compound  symmetry  system  theory  remark  result  experimental value
spinel nickel orthogermanate  -  temperature: 300  r²SCAN  without scattering by spins  lattice thermal conductivity along the most conductive direction at 300 K (BTE, r2SCAN) 34.32 W/(m K); directionally averaged lattice thermal conductivity κ<sub>l</sub> at 300 K for a monoisotopic composition (Peierls–Boltzmann equation, r2SCAN) 35.48 W/(m K); κ<sub>L</sub> along a at 300 K (BTE, r2SCAN) 34.32 W/(m K); κ<sub>L</sub> along b at 300 K (r2SCAN, phonon BTE) 34.32 W/(m K); phonon thermal conductivity along the c axis at 300 K from r2SCAN Boltzmann transport calculations 34.32 W/(m K)  -
Al<sub>4</sub>Si<sub>3</sub>O<sub>12</sub>  Pmma, orthorhombic  -  r²SCAN  -  lattice thermal conductivity along the most conductive direction at 300 K (BTE, r2SCAN) 30.20 W/(m K)  -
BiIrSe<sub>3</sub>  Pnma, orthorhombic  temperature: 300  r2SCAN+rVV10  -  lattice thermal conductivity along the most conductive direction at 300 K (BTE, r2SCAN) 8.31 W/(m K); directionally averaged lattice thermal conductivity κ<sub>l</sub> at 300 K for a monoisotopic composition (Peierls–Boltzmann equation, r2SCAN) 4.18 W/(m K); four-phonon scattering fraction for heat-carrying modes at 300 K from the Boltzmann transport equation with r2SCAN 8.4 %; phonon MFP at 50% of cumulative κ<sub>L</sub> at 300 K from the Boltzmann transport equation with r2SCAN 38.6 nm; κ<sub>L</sub> along a at 300 K (BTE, r2SCAN) 2.02 W/(m K); κ<sub>L</sub> along b at 300 K (r2SCAN, phonon BTE) 8.31 W/(m K)  -
Sc<sub>2</sub>WN<sub>4</sub>  Fd-3m, cubic  temperature: 300  r²SCAN  -  lattice thermal conductivity along the most conductive direction at 300 K (BTE, r2SCAN) 19.15 W/(m K); directionally averaged lattice thermal conductivity κ<sub>l</sub> at 300 K for a monoisotopic composition (Peierls–Boltzmann equation, r2SCAN) 19.25 W/(m K); four-phonon scattering fraction for heat-carrying modes at 300 K from the Boltzmann transport equation with r2SCAN 3.5 %; phonon MFP at 50% of cumulative κ<sub>L</sub> at 300 K from the Boltzmann transport equation with r2SCAN 143.6 nm; κ<sub>L</sub> along a at 300 K (BTE, r2SCAN) 19.15 W/(m K); κ<sub>L</sub> along b at 300 K (r2SCAN, phonon BTE) 19.15 W/(m K)  -
CuAuGaAlTe4  I-4  temperature: 300  r²SCAN  -  lattice thermal conductivity along the most conductive direction at 300 K (BTE, r2SCAN) 1.51 W/(m K); directionally averaged lattice thermal conductivity κ<sub>l</sub> at 300 K for a monoisotopic composition (Peierls–Boltzmann equation, r2SCAN) 1.41 W/(m K); four-phonon scattering fraction for heat-carrying modes at 300 K from the Boltzmann transport equation with r2SCAN 26.5 %; phonon MFP at 50% of cumulative κ<sub>L</sub> at 300 K from the Boltzmann transport equation with r2SCAN 32.1 nm; κ<sub>L</sub> along a at 300 K (BTE, r2SCAN) 1.51 W/(m K); κ<sub>L</sub> along b at 300 K (r2SCAN, phonon BTE) 1.51 W/(m K)  -
CuBe2AlTe4  I-4  temperature: 300  r2SCAN+rVV10  -  lattice thermal conductivity along the most conductive direction at 300 K (BTE, r2SCAN) 20.12 W/(m K); directionally averaged lattice thermal conductivity κ<sub>l</sub> at 300 K for a monoisotopic composition (Peierls–Boltzmann equation, r2SCAN) 20.60 W/(m K); four-phonon scattering fraction for heat-carrying modes at 300 K from the Boltzmann transport equation with r2SCAN 9.9 %; phonon MFP at 50% of cumulative κ<sub>L</sub> at 300 K from the Boltzmann transport equation with r2SCAN 227.2 nm; κ<sub>L</sub> along a at 300 K (BTE, r2SCAN) 20.12 W/(m K); κ<sub>L</sub> along b at 300 K (r2SCAN, phonon BTE) 20.12 W/(m K)  -
ordered BeSiAs<sub>0.5</sub>P<sub>1.5</sub>  C2, monoclinic  -  r²SCAN  -  lattice thermal conductivity along the most conductive direction at 300 K (BTE, r2SCAN) 85.93 W/(m K)  -
BP (boron monophosphide)  P6<sub>3</sub>mc, hexagonal  temperature: 300  r2SCAN+rVV10  -  lattice thermal conductivity along the most conductive direction at 300 K (BTE, r2SCAN) 404.09 W/(m K); directionally averaged lattice thermal conductivity κ<sub>l</sub> at 300 K for a monoisotopic composition (Peierls–Boltzmann equation, r2SCAN) 404.89 W/(m K); four-phonon scattering fraction for heat-carrying modes at 300 K from the Boltzmann transport equation with r2SCAN 1.7 %; phonon MFP at 50% of cumulative κ<sub>L</sub> at 300 K from the Boltzmann transport equation with r2SCAN 623.0 nm; κ<sub>L</sub> along a at 300 K (BTE, r2SCAN) 404.09 W/(m K); κ<sub>L</sub> along b at 300 K (r2SCAN, phonon BTE) 404.09 W/(m K)  BP (F-43m): thermal conductivity 490 W/(m K) (295 K, time-domain thermoreflectance)
RbRaYWO<sub>6</sub>  F-43m, cubic  temperature: 300  r²SCAN  -  lattice thermal conductivity along the most conductive direction at 300 K (BTE, r2SCAN) 5.02 W/(m K); directionally averaged lattice thermal conductivity κ<sub>l</sub> at 300 K for a monoisotopic composition (Peierls–Boltzmann equation, r2SCAN) 5.04 W/(m K); four-phonon scattering fraction for heat-carrying modes at 300 K from the Boltzmann transport equation with r2SCAN 6.5 %; phonon MFP at 50% of cumulative κ<sub>L</sub> at 300 K from the Boltzmann transport equation with r2SCAN 24.0 nm; κ<sub>L</sub> along a at 300 K (BTE, r2SCAN) 5.02 W/(m K); κ<sub>L</sub> along b at 300 K (r2SCAN, phonon BTE) 5.02 W/(m K)  -
Li₂ZnGeS₄  I4̄  temperature: 300  r²SCAN  -  lattice thermal conductivity along the most conductive direction at 300 K (BTE, r2SCAN) 12.78 W/(m K); directionally averaged lattice thermal conductivity κ<sub>l</sub> at 300 K for a monoisotopic composition (Peierls–Boltzmann equation, r2SCAN) 10.64 W/(m K); four-phonon scattering fraction for heat-carrying modes at 300 K from the Boltzmann transport equation with r2SCAN 10.2 %; phonon MFP at 50% of cumulative κ<sub>L</sub> at 300 K from the Boltzmann transport equation with r2SCAN 106.3 nm; κ<sub>L</sub> along a at 300 K (BTE, r2SCAN) 8.96 W/(m K); κ<sub>L</sub> along b at 300 K (r2SCAN, phonon BTE) 8.96 W/(m K)  -
ordered Hg<sub>0.375</sub>Cd<sub>0.375</sub>Zn<sub>0.25</sub>S  R3m, rhombohedral  temperature: 300  r2SCAN+rVV10  -  lattice thermal conductivity along the most conductive direction at 300 K (BTE, r2SCAN) 1.14 W/(m K); directionally averaged lattice thermal conductivity κ<sub>l</sub> at 300 K for a monoisotopic composition (Peierls–Boltzmann equation, r2SCAN) 1.14 W/(m K); r2SCAN+rVV10 four-phonon scattering fraction for heat-carrying modes at 300 K 31 %; phonon MFP at 50% of cumulative κ<sub>L</sub> at 300 K from the Boltzmann transport equation with r2SCAN 8.6 nm; κ<sub>L</sub> along a at 300 K (BTE, r2SCAN) 1.14 W/(m K); κ<sub>L</sub> along b at 300 K (r2SCAN, phonon BTE) 1.14 W/(m K)  -
Cd<sub>8</sub>SbAsP<sub>2</sub>I<sub>4</sub>  P-4, tetragonal  -  r2SCAN+rVV10  -  lattice thermal conductivity along the most conductive direction at 300 K (BTE, r2SCAN) 0.61 W/(m K)  -
Pb4Sn2TaAsO13  Pc  -  r²SCAN  -  lattice thermal conductivity along the most conductive direction at 300 K (BTE, r2SCAN) 1.26 W/(m K)  -
NaCu<sub>3</sub>TiSe<sub>4</sub>  P-43m, cubic  temperature: 300  r²SCAN  -  lattice thermal conductivity along the most conductive direction at 300 K (BTE, r2SCAN) 1.60 W/(m K); directionally averaged lattice thermal conductivity κ<sub>l</sub> at 300 K for a monoisotopic composition (Peierls–Boltzmann equation, r2SCAN) 1.61 W/(m K); four-phonon scattering fraction for heat-carrying modes at 300 K from the Boltzmann transport equation with r2SCAN 14.4 %; phonon MFP at 50% of cumulative κ<sub>L</sub> at 300 K from the Boltzmann transport equation with r2SCAN 12.1 nm; κ<sub>L</sub> along a at 300 K (BTE, r2SCAN) 1.60 W/(m K); κ<sub>L</sub> along b at 300 K (r2SCAN, phonon BTE) 1.60 W/(m K)  -
CuIn5Te8  I-4m2  temperature: 300  r2SCAN+rVV10  -  lattice thermal conductivity along the most conductive direction at 300 K (BTE, r2SCAN) 3.01 W/(m K); directionally averaged lattice thermal conductivity κ<sub>l</sub> at 300 K for a monoisotopic composition (Peierls–Boltzmann equation, r2SCAN) 3.03 W/(m K); four-phonon scattering fraction for heat-carrying modes at 300 K from the Boltzmann transport equation with r2SCAN 13.3 %; phonon MFP at 50% of cumulative κ<sub>L</sub> at 300 K from the Boltzmann transport equation with r2SCAN 51.0 nm; κ<sub>L</sub> along a at 300 K (BTE, r2SCAN) 2.99 W/(m K); κ<sub>L</sub> along b at 300 K (r2SCAN, phonon BTE) 2.99 W/(m K)  -
CuHgZnGaTe<sub>4</sub>  I-4, tetragonal  temperature: 300  r²SCAN  -  lattice thermal conductivity along the most conductive direction at 300 K (BTE, r2SCAN) 2.77 W/(m K); directionally averaged lattice thermal conductivity κ<sub>l</sub> at 300 K for a monoisotopic composition (Peierls–Boltzmann equation, r2SCAN) 2.65 W/(m K); four-phonon scattering fraction for heat-carrying modes at 300 K from the Boltzmann transport equation with r2SCAN 18.7 %; phonon MFP at 50% of cumulative κ<sub>L</sub> at 300 K from the Boltzmann transport equation with r2SCAN 79.3 nm; κ<sub>L</sub> along a at 300 K (BTE, r2SCAN) 2.77 W/(m K); κ<sub>L</sub> along b at 300 K (r2SCAN, phonon BTE) 2.77 W/(m K)  -
ordered Mg<sub>0.5</sub>Zn<sub>0.5</sub>Se  Pmc2<sub>1</sub>, orthorhombic  temperature: 300  r2SCAN+rVV10  -  lattice thermal conductivity along the most conductive direction at 300 K (BTE, r2SCAN) 12.67 W/(m K); directionally averaged lattice thermal conductivity κ<sub>l</sub> at 300 K for a monoisotopic composition (Peierls–Boltzmann equation, r2SCAN) 11.50 W/(m K); four-phonon scattering fraction for heat-carrying modes at 300 K from the Boltzmann transport equation with r2SCAN 16.5 %; phonon MFP at 50% of cumulative κ<sub>L</sub> at 300 K from the Boltzmann transport equation with r2SCAN 82.1 nm; κ<sub>L</sub> along a at 300 K (BTE, r2SCAN) 12.67 W/(m K); κ<sub>L</sub> along b at 300 K (r2SCAN, phonon BTE) 8.68 W/(m K)  -
BeGeN2  Pmc21  -  r²SCAN  -  lattice thermal conductivity along the most conductive direction at 300 K (BTE, r2SCAN) 116.08 W/(m K)  -
LaGa(BO<sub>3</sub>)<sub>2</sub>  R-3, rhombohedral  temperature: 300  r²SCAN  -  lattice thermal conductivity along the most conductive direction at 300 K (BTE, r2SCAN) 4.39 W/(m K); directionally averaged lattice thermal conductivity κ<sub>l</sub> at 300 K for a monoisotopic composition (Peierls–Boltzmann equation, r2SCAN) 4.10 W/(m K); four-phonon scattering fraction for heat-carrying modes at 300 K from the Boltzmann transport equation with r2SCAN 9.7 %; phonon MFP at 50% of cumulative κ<sub>L</sub> at 300 K from the Boltzmann transport equation with r2SCAN 13.2 nm; κ<sub>L</sub> along a at 300 K (BTE, r2SCAN) 4.39 W/(m K); κ<sub>L</sub> along b at 300 K (r2SCAN, phonon BTE) 4.39 W/(m K)  -
Cs<sub>4</sub>BeBiSb  R3m, rhombohedral  temperature: 300  r2SCAN+rVV10  -  lattice thermal conductivity along the most conductive direction at 300 K (BTE, r2SCAN) 0.47 W/(m K); directionally averaged lattice thermal conductivity κ<sub>l</sub> at 300 K for a monoisotopic composition (Peierls–Boltzmann equation, r2SCAN) 0.47 W/(m K); four-phonon scattering fraction for heat-carrying modes at 300 K from the Boltzmann transport equation with r2SCAN 16.3 %; phonon MFP at 50% of cumulative κ<sub>L</sub> at 300 K from the Boltzmann transport equation with r2SCAN 14.1 nm; κ<sub>L</sub> along a at 300 K (BTE, r2SCAN) 0.47 W/(m K); κ<sub>L</sub> along b at 300 K (r2SCAN, phonon BTE) 0.47 W/(m K)  -
ordered Zr<sub>0.5</sub>Ti<sub>0.5</sub>Ru<sub>2</sub>Sn  P4/mmm, tetragonal  temperature: 300  r²SCAN  without scattering by electrons  lattice thermal conductivity along the most conductive direction at 300 K (BTE, r2SCAN) 17.93 W/(m K); directionally averaged lattice thermal conductivity κ<sub>l</sub> at 300 K for a monoisotopic composition (Peierls–Boltzmann equation, r2SCAN) 21.55 W/(m K); κ<sub>L</sub> along a at 300 K (BTE, r2SCAN) 17.93 W/(m K); κ<sub>L</sub> along b at 300 K (r2SCAN, phonon BTE) 17.93 W/(m K); phonon thermal conductivity along the c axis at 300 K from r2SCAN Boltzmann transport calculations 17.23 W/(m K)  -
ZnAlON  R3m, rhombohedral  temperature: 300, grain: 2  r²SCAN  -  lattice thermal conductivity along the most conductive direction at 300 K (BTE, r2SCAN) 52.45 W/(m K); directionally averaged lattice thermal conductivity κ<sub>l</sub> at 300 K for a monoisotopic composition (Peierls–Boltzmann equation, r2SCAN) 53.79 W/(m K); four-phonon scattering fraction for heat-carrying modes at 300 K from the Boltzmann transport equation with r2SCAN 5.4 %; phonon MFP at 50% of cumulative κ<sub>L</sub> at 300 K from the Boltzmann transport equation with r2SCAN 87.8 nm; κ<sub>L</sub> along a at 300 K (BTE, r2SCAN) 52.45 W/(m K); κ<sub>L</sub> along b at 300 K (r2SCAN, phonon BTE) 52.45 W/(m K)  -
Pb<sub>4</sub>Al<sub>6</sub>O<sub>12</sub>Te  I-43m, cubic  temperature: 300  r²SCAN  -  lattice thermal conductivity along the most conductive direction at 300 K (BTE, r2SCAN) 1.35 W/(m K); directionally averaged lattice thermal conductivity κ<sub>l</sub> at 300 K for a monoisotopic composition (Peierls–Boltzmann equation, r2SCAN) 1.37 W/(m K); four-phonon scattering fraction for heat-carrying modes at 300 K from the Boltzmann transport equation with r2SCAN 18.8 %; phonon MFP at 50% of cumulative κ<sub>L</sub> at 300 K from the Boltzmann transport equation with r2SCAN 1.8 nm; κ<sub>L</sub> along a at 300 K (BTE, r2SCAN) 1.35 W/(m K); κ<sub>L</sub> along b at 300 K (r2SCAN, phonon BTE) 1.35 W/(m K)  -
barium platinate  Pnma  temperature: 300  r²SCAN  -  lattice thermal conductivity along the most conductive direction at 300 K (BTE, r2SCAN) 26.24 W/(m K); directionally averaged lattice thermal conductivity κ<sub>l</sub> at 300 K for a monoisotopic composition (Peierls–Boltzmann equation, r2SCAN) 10.77 W/(m K); four-phonon scattering fraction for heat-carrying modes at 300 K from the Boltzmann transport equation with r2SCAN 8.3 %; phonon MFP at 50% of cumulative κ<sub>L</sub> at 300 K from the Boltzmann transport equation with r2SCAN 29.2 nm; κ<sub>L</sub> along a at 300 K (BTE, r2SCAN) 26.24 W/(m K); κ<sub>L</sub> along b at 300 K (r2SCAN, phonon BTE) 2.64 W/(m K)  -
WB<sub>6</sub>O<sub>12</sub>  R-3, rhombohedral  temperature: 300  r²SCAN  -  lattice thermal conductivity along the most conductive direction at 300 K (BTE, r2SCAN) 3.09 W/(m K); directionally averaged lattice thermal conductivity κ<sub>l</sub> at 300 K for a monoisotopic composition (Peierls–Boltzmann equation, r2SCAN) 2.48 W/(m K); four-phonon scattering fraction for heat-carrying modes at 300 K from the Boltzmann transport equation with r2SCAN 22.6 %; phonon MFP at 50% of cumulative κ<sub>L</sub> at 300 K from the Boltzmann transport equation with r2SCAN 16.6 nm; κ<sub>L</sub> along a at 300 K (BTE, r2SCAN) 2.12 W/(m K); κ<sub>L</sub> along b at 300 K (r2SCAN, phonon BTE) 2.12 W/(m K)  -
MgS  F-43m  temperature: 300, grain: 20  r2SCAN+rVV10  -  lattice thermal conductivity along the most conductive direction at 300 K (BTE, r2SCAN) 42.03 W/(m K); directionally averaged lattice thermal conductivity κ<sub>l</sub> at 300 K for a monoisotopic composition (Peierls–Boltzmann equation, r2SCAN) 44.42 W/(m K); four-phonon scattering fraction for heat-carrying modes at 300 K from the Boltzmann transport equation with r2SCAN 11.8 %; phonon MFP at 50% of cumulative κ<sub>L</sub> at 300 K from the Boltzmann transport equation with r2SCAN 62.1 nm; κ<sub>L</sub> along a at 300 K (BTE, r2SCAN) 42.03 W/(m K); κ<sub>L</sub> along b at 300 K (r2SCAN, phonon BTE) 42.03 W/(m K)  -
ZnBeSe<sub>2</sub>  P-4m2, tetragonal  temperature: 300  r2SCAN+rVV10  -  lattice thermal conductivity along the most conductive direction at 300 K (BTE, r2SCAN) 25.56 W/(m K); directionally averaged lattice thermal conductivity κ<sub>l</sub> at 300 K for a monoisotopic composition (Peierls–Boltzmann equation, r2SCAN) 26.06 W/(m K); four-phonon scattering fraction for heat-carrying modes at 300 K from the Boltzmann transport equation with r2SCAN 10.0 %; phonon MFP at 50% of cumulative κ<sub>L</sub> at 300 K from the Boltzmann transport equation with r2SCAN 113.4 nm; κ<sub>L</sub> along a at 300 K (BTE, r2SCAN) 25.56 W/(m K); κ<sub>L</sub> along b at 300 K (r2SCAN, phonon BTE) 25.56 W/(m K)  -
Y<sub>2</sub>ThSi<sub>12</sub>O<sub>4</sub>  R-3m, rhombohedral  temperature: 300  r²SCAN  -  lattice thermal conductivity along the most conductive direction at 300 K (BTE, r2SCAN) 24.07 W/(m K); directionally averaged lattice thermal conductivity κ<sub>l</sub> at 300 K for a monoisotopic composition (Peierls–Boltzmann equation, r2SCAN) 19.17 W/(m K); four-phonon scattering fraction for heat-carrying modes at 300 K from the Boltzmann transport equation with r2SCAN 5.7 %; phonon MFP at 50% of cumulative κ<sub>L</sub> at 300 K from the Boltzmann transport equation with r2SCAN 40.7 nm; κ<sub>L</sub> along a at 300 K (BTE, r2SCAN) 24.07 W/(m K); κ<sub>L</sub> along b at 300 K (r2SCAN, phonon BTE) 24.07 W/(m K)  -
Ag<sub>2</sub>PdO<sub>3</sub>  R3c, rhombohedral  temperature: 300  r²SCAN  -  lattice thermal conductivity along the most conductive direction at 300 K (BTE, r2SCAN) 2.80 W/(m K); directionally averaged lattice thermal conductivity κ<sub>l</sub> at 300 K for a monoisotopic composition (Peierls–Boltzmann equation, r2SCAN) 2.73 W/(m K); four-phonon scattering fraction for heat-carrying modes at 300 K from the Boltzmann transport equation with r2SCAN 16.1 %; phonon MFP at 50% of cumulative κ<sub>L</sub> at 300 K from the Boltzmann transport equation with r2SCAN 9.0 nm; κ<sub>L</sub> along a at 300 K (BTE, r2SCAN) 2.62 W/(m K); κ<sub>L</sub> along b at 300 K (r2SCAN, phonon BTE) 2.62 W/(m K)  -
Mg<sub>2</sub>PbAs<sub>2</sub>  P6<sub>3</sub>/mmc, hexagonal  -  r2SCAN+rVV10  -  lattice thermal conductivity along the most conductive direction at 300 K (BTE, r2SCAN) 1.00 W/(m K)  -
BaCu<sub>2</sub>GeTe<sub>4</sub>  P3<sub>1</sub>21, trigonal  temperature: 300  r2SCAN+rVV10  -  lattice thermal conductivity along the most conductive direction at 300 K (BTE, r2SCAN) 1.05 W/(m K); directionally averaged lattice thermal conductivity κ<sub>l</sub> at 300 K for a monoisotopic composition (Peierls–Boltzmann equation, r2SCAN) 1.04 W/(m K); four-phonon scattering fraction for heat-carrying modes at 300 K from the Boltzmann transport equation with r2SCAN 9.2 %; phonon MFP at 50% of cumulative κ<sub>L</sub> at 300 K from the Boltzmann transport equation with r2SCAN 49.5 nm; κ<sub>L</sub> along a at 300 K (BTE, r2SCAN) 1.03 W/(m K); κ<sub>L</sub> along b at 300 K (r2SCAN, phonon BTE) 1.03 W/(m K)  -
zinc-blende CdTe  F-43m  temperature: 300  r2SCAN+rVV10  -  lattice thermal conductivity along the most conductive direction at 300 K (BTE, r2SCAN) 5.49 W/(m K); directionally averaged lattice thermal conductivity κ<sub>l</sub> at 300 K for a monoisotopic composition (Peierls–Boltzmann equation, r2SCAN) 5.62 W/(m K); four-phonon scattering fraction for heat-carrying modes at 300 K from the Boltzmann transport equation with r2SCAN 36.1 %; phonon MFP at 50% of cumulative κ<sub>L</sub> at 300 K from the Boltzmann transport equation with r2SCAN 154.8 nm; κ<sub>L</sub> along a at 300 K (BTE, r2SCAN) 5.49 W/(m K); κ<sub>L</sub> along b at 300 K (r2SCAN, phonon BTE) 5.49 W/(m K)  thermal conductivity 6.28 W/(m K) (lattice part)